First-principles data

In experiments on ScAg (Pm-3m), the volume is 19.86 Å³/atom (diffraction).
Q: What does PET-OMAD-S (machine-learned potential) give for ScAg (#129)?
A: The volume is 19.6 Å³ per atom.

Q: What does PET-MAD-S 1.6 (machine-learned potential) give for C15 Laves phase BaPd₂?
A: The volume is 21.4 Å³ per atom.

Experiment gives unstrained Sc3CoC4 (Immm) a volume of 11.11 Å³/atom (293 K, diffraction).
Task: estimate the r2SCAN meta-GGA result for Sc3CoC4 (Immm) (-3% uniaxial strain along [100]).
Answer: volume 10.9 Å³ per atom

Q: What does PET-OMAD-S (machine-learned potential) give for PbSn₄S₅ (#139)?
A: The volume is 24.0 Å³ per atom.

Task: estimate the r2SCAN meta-GGA result for ordered AlP₀.₅As₀.₅ (#156).
Answer: volume 21.7 Å³ per atom

Experiment gives GaAs (F-43m) a volume of 22.59 Å³/atom (diffraction).
Task: estimate the WC result for zinc-blende gallium arsenide.
Answer: volume 23.1 Å³ per atom

Task: estimate the DFT-LDA result for ordered In₀.₆Ga₀.₄P₀.₆As₀.₄ (#44) (+1.5% biaxial strain in the (010) plane).
Answer: volume 24.1 Å³ per atom

Measurements on unstrained OsSb2 (Pnnm) find a volume of 20.95 Å³/atom (diffraction).
Task: estimate the DFT (PBEsol) result for OsSb2 (Pnnm) (-1% uniaxial strain along [100]).
Answer: volume 21.2 Å³ per atom

Task: estimate the BLYP result for HfZrN2 (P4/mmm).
Answer: volume 12.4 Å³ per atom

Q: What does DFT-LDA give for CoPt₃GeSi₃ (#6)?
A: The volume is 14.2 Å³ per atom.

Q: What does PBE+D3 give for ordered Sb₀.₅P₀.₅AsAl (#119) (at 2 GPa)?
A: The volume is 24.6 Å³ per atom.

Task: estimate the PET-OMAD-S (machine-learned potential) result for CuRh2Se4 (Fd-3m).
Answer: volume 19.0 Å³ per atom

Task: estimate the DFT (PBE) result for Ti₃SiO₈ (#12) (-0.8% biaxial strain in the (001) plane).
Answer: volume 9.9 Å³ per atom

Q: What does DFT (PBE) give for PdHgPb4 (I422)?
A: The volume is 27.2 Å³ per atom.

Task: estimate the DFT (PBE) result for ordered Na₀.₅Li₀.₅TaO₃ (#146) (-2% biaxial strain in the (10-10) plane).
Answer: volume 11.4 Å³ per atom

Experiment gives unstrained NaVO3 (Cc) a volume of 13.74 Å³/atom (diffraction).
Q: What does DFT (PBE) give for α-NaVO3 (C2/c) (+2% biaxial strain in the (001) plane)?
A: The volume is 15.3 Å³ per atom.